Compound & Space group & System & Method & Remark & Result & expt. \\
\hline
monoclinic Zn$_{3}$Cu$_{2}$Au$_{4}$ & No. 12 & (010) surface plane, 5.7 Å film & r2SCAN meta-GGA & doubtful & density of electronic states g(E) within roughly 0.2 eV on either side of the Fermi level 0.357 states/eV per atom & - \\
monoclinic ZnCd$_{5}$O$_{6}$ & No. 12 & (010) surface plane, 14.7 Å film & PBEsol+D3 & - & theoretical bandgap 0.00 eV & ZnCd5O6 (alloy, Fm-3m): band gap = 1.09 eV (film, ARPES) \\
tetragonal AlMnSi & No. 129 & (001) surface plane, 11.4 Å film & PBEsol+DMFT & - & theoretical bandgap 0.00 eV & - \\
MgCu2GeTe4 & I-42m & - & r2SCAN meta-GGA & - & a-axis lattice constant 6.168 Å; c-axis length 11.96 Å & - \\
orthorhombic ZnLiRbTeS & No. 20 & - & DFT (PBEsol) & doubtful: it relaxed to a cell whose proportions differ from the given one's by over 8% & harmonic mean of the directional hole effective masses 0.661 m_0; mixing enthalpy with respect to I$\bar{4}$m2 RbLiZnTe$_{2}$ and I$\bar{4}$m2 RbLiZnS$_{2}$ 25.03 meV atom⁻¹ & - \\
tetragonal Al$_{2}$Ag$_{2}$Y & No. 129 & - & PET-OMAD-S (machine-learned potential) & - & Voigt–Reuss–Hill shear modulus 28.74 GPa; E$_{VRH}$ 77.77 GPa; C11 104.6 GPa; C12 71.63 GPa; C13 82.63 GPa; C33 115.1 GPa & - \\
tetragonal NbSi$_{4}$C$_{5}$ & No. 119 & neutral point defect C$_{Si}$ (site 2 of 2), 50-atom cell & r2SCAN+D3(BJ)-ATM & - & density of electronic states g(E) within roughly 0.4 eV on either side of the Fermi level 0.244 states/eV per atom & - \\
NbMoS3Se & Cm & - & HSE06+D3(BJ) & - & theoretical bandgap 0.00 eV & - \\
monoclinic TlKS & No. 11 & (100) surface plane, 5.6 Å film & SevenNet-0 (machine-learned potential) & - & specific surface energy 0.09 J m⁻² & - \\
trigonal Al$_{2}$Cr$_{3}$WC$_{2}$ & No. 156 & (11$\bar{2}$0) surface plane, 5.7 Å film & HSE06 hybrid DFT & - & magnetic moment per atom 0.83 μB per atom & - \\
orthorhombic Hg$_{2}$AgBS$_{4}$ & No. 31 & point defect Tl$_{Hg}$, 1 in 8 & r2SCAN+D4 & - & energy of substitution 0.47 eV & - \\
cubic GaCo$_{2}$Ge & No. 225 & - & HSE12s & - & density of electronic states g(E) within roughly 0.2 eV on either side of the Fermi level 0.351 states/eV per atom; spin polarization ratio near the Fermi energy -58.17 %; max. atomic spin moment m$_{s}$ 1.333 μ_B & - \\
tetragonal AlP & No. 136 & (001) surface plane, 3.9 Å film & DFT (PBEsol) & - & specific surface energy 0.83 J m⁻² & - \\
Ti4CoCu3 & I4mm & neutral Ti-on-Cu antisite (next to 4 Co, 4 Cu and 6 Ti), 32-atom cell, from the pure elements & PET-OMAD-S (machine-learned potential) & - & formation enthalpy 0.75 eV & - \\
tetragonal GaAgBaGe$_{2}$ & No. 119 & (100) surface plane, 9.2 Å film & HSE06 hybrid DFT & - & E$_{vac}$ − E$_{F}$ 3.35 eV & - \\
Sc5In2AlN8 & P2/m & neutral Sc-on-In antisite (site 2 of 2), 32-atom cell & DD-PBE0 & - & theoretical largest spacing between adjacent energy levels near the Fermi level 1.808 eV; theoretical E$_{LUMO}$ − E$_{HOMO}$ 1.808 eV & - \\